First-principles data

1. BiInS (C2/m): HSE theoretical band-gap energy 0.8 eV
2. antiperovskite K3OI: r²SCAN compression modulus 22 GPa
3. O3-NaCrO2 (R-3m): Meep, on r2SCAN+U with the gap of HSE06 wire-grid PER at 248 nm 0.6 dB, wire-grid polarizer transmittance at 248 nm 98 %
4. Cu5VO6(AsO4) (P21/c): r2SCAN+U compression modulus 57 GPa
5. Cd2BeTe3 (Cmc2_1), temperature: 300: HSE lattice thermal conductivity along the c axis at 300 K (BTE, HSE06) 5.32 W/m·K
6. TmPtAs (P6_3/mmc): r²SCAN mean atomic volume 19 Å3/atom
7. PtSeS (P3m1): r2SCAN+rVV10 mean atomic volume 20 Å3/atom
8. Ti5N2 (C2/c): r²SCAN r2SCAN resistivity of a square wire of width 8 nm at 300 K, including any spin-orbit correction 96.0 μΩ cm, Drude relaxation time at 300 K (r2SCAN, with any spin-orbit correction) 13.1 fs, phonon contribution to the resistivity at 77 K from Ziman's formula with the r2SCAN functional and any spin-orbit coupling (SOC) correction 7.20 μΩ cm, r²SCAN intraband plasma frequency with spin-orbit coupling correction, if any 2.08 eV, temperature coefficient of the phonon-limited resistivity at 300 K (r2SCAN, with any spin-orbit correction) 0.419 % per K, electrical resistivity anisotropy ratio (max/min) 1.59
9. Mo9NiSi6 (I-42m): r2SCAN+rVV10 shear modulus of elasticity 118 GPa, Young modulus 308 GPa
10. Ho2MgFe3 (R-3m): r²SCAN (remark: 4f moments left out) maximum magnetic moment on an individual atom 2.58 μ_B, μ_0M_s 0.00 T, magnitude of the spin polarisation P at the Fermi energy 0.00 %, energy gain of the FM state over the most stable alternative spin configuration -74 meV per magnetic atom
11. Cu2BeGeS4 (I-42m): perturbation theory (r2SCAN) high-frequency dielectric constant used as input to AMSET 7.9
12. (210) Sc5Te4 surface (I4/m): r2SCAN+rVV10 E_surf 0.6 J m-2
13. Ag2HgGeSe2S2 (Pmn2_1): HSE formation energy per atom -0.3 eV atom⁻¹
14. AlZr4N3 (P6_3/mmc): r²SCAN mass density 6.34 g/cm^3, energy above the lowest-energy combination of other phases 22 meV atom⁻¹, cohesive energy (E_coh) 6.67 eV atom⁻¹, DOS at the Fermi level 0.24 per eV per atom
15. Zn2Al2S5 (C2), temperature: 300, grain: 20, mass of: Al, mass: 65.4: Boltzmann equation in r2SCAN, with Al's mass set to 65.4 wave-like tunneling fraction of the lattice thermal conductivity at 300 K from the Boltzmann transport equation in r2SCAN with the mass of one element altered 1.06 %, Γ_4ph/Γ_total of heat-carrying phonons at 300 K (r2SCAN, BTE, mass of one element changed) 7.1 %, phonon MFP at 50% κL accumulation at 300 K from the r2SCAN BTE with the atomic mass of one element modified 166.5 nm, κph,a (300 K, r2SCAN BTE, modified mass for one atomic species) 11.51 W/m·K, b-direction κph at 300 K from the Peierls–Boltzmann equation at the r²SCAN level, with one element assigned a different atomic mass 9.05 W/m·K, κL along c at 300 K (r2SCAN BTE, mass of one atomic species changed) 10.72 W/m·K
16. C54-TiSi2: GGA-PBEsol mean atomic volume 14 Å3/atom; vs experiment: volume = 14.14 Å³/atom (diffraction)
17. 2H-YCuO2: r2SCAN+U+rVV10 shear modulus of elasticity 35 GPa, Young modulus 96 GPa
18. Zn2Si2AsP3 (C2): AMSET (on HSE06's bands) electron drift mobility in the photodiode 575.3 cm² V⁻¹ s⁻¹, μh (photodiode) 505.8 cm² V⁻¹ s⁻¹
19. ScHf2C3 (P-3m1): r²SCAN compression modulus 211 GPa
20. double perovskite Ca2InTaO6: r2SCAN+rVV10 mass density 6.33 g/cm^3, energy above the lowest-energy combination of other phases -15 meV atom⁻¹, cohesive energy (E_coh) 6.29 eV atom⁻¹
21. Mn2Fe (I4/mmm): r²SCAN compression modulus 98 GPa
22. CdZn3Au2Ga2S8 (P1): r²SCAN compression modulus 58 GPa
23. Ga2TeSe2 (I4_1md): phonons at Γ and the response to a field (r2SCAN+rVV10) zero-frequency dielectric constant ε(0) given to AMSET 8.9, effective energy of the polar optical phonons 24 meV
24. RaNb2O6 (C222_1): Boltzmann equation in r2SCAN fractional contribution of intermode tunnelling to κph at T = 300 K from the phonon Boltzmann equation in r2SCAN 30.38 %, anisotropy factor κ_lat(max)/κ_lat(min) at T = 300 K from the BTE with the r2SCAN meta-GGA 1.33, 300 K lattice thermal conductivity (LTC) in the lowest-κ direction from r2SCAN Boltzmann transport calculations 1.79 W/m·K, mean relative spectral width of the phonon modes at 300 K from Boltzmann transport theory at the r²SCAN level 3.28 %, r2SCAN direction-averaged lattice thermal conductivity κL at 300 K 1.99 W/m·K